Formula	Symmetry	Case	Functional	Remark	Result	observed
B₂NP	No. 160	-	SevenNet-0 (machine-learned potential)	-	volume 8.7 Å³ per atom	-
InNaO	No. 123	-	RPBE	doubtful	mean Fermi velocity 5.699 10⁵ m/s	-
Ge5SiN8	F-43m	+0.5% uniaxial strain along [001]	HSE06@PBE	-	computed smallest direct gap 2.990 eV	-
ordered Ta₀.₇₅Nb₀.₂₅C	No. 65	uniaxial strain ε = -2% along [010]	revTPSS	-	density of states within about 0.2 eV of the Fermi level 0.325 states/eV per atom	-
rock-salt LiCl	No. 225	biaxially strained by +1.5% in the (110) plane	DFT-PBEsol	-	energy relative to the unstrained cell 1.421 meV/atom; mean in-plane stress, positive in tension 1.085 GPa	-
BiCuSeO	No. 129	pressurized to 16 GPa	DFT (LDA)	-	lowest optical phonon at the zone centre (negative if imaginary) 70.24 cm⁻¹	-
Hf₆NiSb₂	No. 189	-	rev-vdW-DF2	-	density of states within about 0.2 eV of the Fermi level 0.592 states/eV per atom	-
AlGaN2	P3m1	-	DFT-PBE	-	volume 11.4 Å³ per atom	-
cuprite-type Ag₂O	-	-	PET-OMAD-S (machine-learned potential)	-	elastic constant C11 79.59 GPa; elastic constant C12 86.69 GPa; elastic constant C44 -2.71 GPa	-
SnSb	No. 194	-	PET-OMAD-S (machine-learned potential)	-	energy relative to the P-6m2 structure -95.51 meV/atom	-
LaYO₃	No. 164	biaxially strained by +0.8% in the (0001) plane	HSE06@PBE	-	computed smallest direct gap 5.639 eV	-
Si5GeP8	Cc	-	DFT (LDA)	-	volume 19.7 Å³ per atom	-
BaLaFe₂O₆	No. 155	-	DFT-PBE	-	net moment 0.68 μB per atom	-
SrNb₂C₂	No. 10	biaxially strained by +2% in the (010) plane	SevenNet-l3i5 (machine-learned potential)	-	energy relative to the unstrained cell 9.996 meV/atom; mean in-plane stress, positive in tension 4.305 GPa	-
Ga₆P₂NAs₃	No. 157	-	revPBE	doubtful: it includes the strain energy of another functional's geometry	energy of formation -0.25 eV per atom	-
ordered In₀.₅Ga₀.₅N	No. 8	uniaxial strain ε = +1.6% along [100]	GFN1-xTB (tight binding)	-	volume 15.0 Å³ per atom	-
2H-AlP	-	pressurized to 0.5 GPa	DFT-PBEsol	-	static permittivity 10.6	AlP (F-43m) at ambient pressure: static permittivity 9.8 (compilation)
CaIn₂C₂	No. 10	at the lattice parameters of CaGa₂C₂	DFT-PBEsol	-	computed band gap 0.00 eV	-
MnFe₃Co₄	No. 8	-	RPBE	-	density of states within about 0.2 eV of the Fermi level 0.824 states/eV per atom; spin polarisation near the Fermi level -32.14 %; largest spin moment on one atom 2.784 μB	-
BaAl₂HfO₆	No. 155	pressurized to 4.5 GPa	PET-OMat-S+D3(BJ) (machine-learned potential)	-	volume 10.6 Å³ per atom	-
InGaSeTe	R3m	-	PBE+D3(BJ)	-	mean electron mass 0.07 electron masses	-
Mn₂AlGa₂	No. 65	-	DFT-r2SCAN	-	density of states within about 0.2 eV of the Fermi level 0.484 states/eV per atom; spin polarisation near the Fermi level -23.32 %; largest spin moment on one atom 3.301 μB	-
BaNi₂Sb₂O₈	No. 146	-	CHGNet 0.3.0 (machine-learned potential)	-	volume 15.1 Å³ per atom	-
SnGe₂Te₂Se	No. 1	-	PET-OMat-S (machine-learned potential)	-	energy of formation -0.20 eV per atom	-